DFT results

tetragonal bismuth (Bi) (P4/nmm), at 3 gigapascals / GGA-PBE / atomic volume: 32.9 Å³ per atom; vs experimental value: Bi (R-3m) at ambient pressure: volume 35.38 Å³/atom (diffraction)
tetragonal KAgIn2Se4 (I-4), at 4 gigapascals / GGA-PBE / atomic volume: 26.2 Å³ per atom
monoclinic NbWS4 (Cm), -4.5% axial strain in the [010] direction / optB88-vdW / atomic volume: 18.5 Å³ per atom
α-cristobalite SiO2 (P41212) / r²SCAN / atomic volume: 14.3 Å³ per atom; vs experimental value: volume 14.11 Å³/atom (10 K, diffraction)
rhombohedral bismuth antimonide (BiSb) (R3m) / PET-OMAD-S (machine-learned potential) / atomic volume: 32.3 Å³ per atom
tetragonal ordered In0.75Ga0.25Se (I-42m), -0.75% axial strain in the [001] direction / PET-OMAD-S (machine-learned potential) / atomic volume: 25.5 Å³ per atom
hexagonal ScInO3 (P63/mmc) / DFT-LDA / atomic volume: 12.4 Å³ per atom
tetragonal EuIn2Si2 (P4mm), +2.4% axial strain in the [001] direction / PET-OMat-S (machine-learned potential) / atomic volume: 29.6 Å³ per atom
trigonal GeHfO4 (P312) / GGA-PBEsol / atomic volume: 25.1 Å³ per atom; vs experimental value: GeHfO4 (I41/a): volume 10.34 Å³/atom (diffraction)
Pt (Fm-3m) / PW91 / atomic volume: 15.7 Å³ per atom; vs experimental value: volume 15.09 Å³/atom (diffraction)
trigonal YAl2N3 (P-3m1) / PET-MAD-S 1.6+D3(BJ) (machine-learned potential) / atomic volume: 12.4 Å³ per atom
CuZr (Cm), -3% biaxial strain in the (010) plane / GGA-PBE / atomic volume: 17.1 Å³ per atom
rhombohedral AlCu (R-3m) / GGA-PBEsol / atomic volume: 13.3 Å³ per atom; vs experimental value: AlCu (C2/m): volume 14.03 Å³/atom (diffraction)
tetragonal ordered Hf0.5Zr0.5SiO4 (I-4m2), +1.2% axial strain in the [100] direction / GGA-PBEsol / atomic volume: 10.9 Å³ per atom
Li2BiSbO6 (P4/m) / GGA-PBE / atomic volume: 12.5 Å³ per atom
rhombohedral Zr3Si3N8 (R-3m) / GGA-PBE / atomic volume: 11.2 Å³ per atom
CaTi2O4 (Cmcm), -0.8% uniaxial strain along [010] / PET-OMat-S (machine-learned potential) / atomic volume: 10.9 Å³ per atom; vs experimental value: unstrained CaTi2O4 (Cmcm): volume 10.87 Å³/atom (diffraction)
NiAl2 (Immm) / RPBE / atomic volume: 13.8 Å³ per atom
hexagonal TaRe3S6Te2 (P-6m2) / PBE+D3(BJ) / atomic volume: 19.0 Å³ per atom
tr6-calcium digermanide / revTPSS / atomic volume: 23.3 Å³ per atom
rhombohedral ordered In0.2Ga0.8P0.8Sb0.2 (R3m), -0.5% axial strain in the [0001] direction / r²SCAN / atomic volume: 22.9 Å³ per atom
InNaO (P4/mmm) / GGA-PBEsol / atomic volume: 16.6 Å³ per atom
YScGaN3 (P3m1) / PET-OMAD-S (machine-learned potential) / atomic volume: 11.6 Å³ per atom
SrHfRu6Si4 (P6/mmm) / SevenNet-0 (machine-learned potential) / atomic volume: 16.1 Å³ per atom
PbCd6S7 (R3m) / DFT-LDA / atomic volume: 24.9 Å³ per atom
cubic MgCo3Sn4O12 (Im-3) / PBE+U / atomic volume: 11.8 Å³ per atom
orthorhombic DyFe4Bi12 (Immm) / GGA-PBE / atomic volume: 26.6 Å³ per atom
EuPt2B2 (C2/c) / PBE+U / atomic volume: 15.5 Å³ per atom
BAs (P-6m2) / rev-vdW-DF2 / atomic volume: 18.3 Å³ per atom; vs experimental value: BAs (F-43m): volume 13.63 Å³/atom (diffraction)
HfMoCo2Si2 (Pmc21), +0.75% biaxial strain in the (001) plane / GGA-PBE / atomic volume: 13.6 Å³ per atom
orthorhombic FePd2Pt (Pmmm), +0.8% axial strain in the [010] direction / SevenNet-l3i5 (machine-learned potential) / atomic volume: 14.7 Å³ per atom
MoSTe (P-3m1) / PBE+D3(BJ) / atomic volume: 20.4 Å³ per atom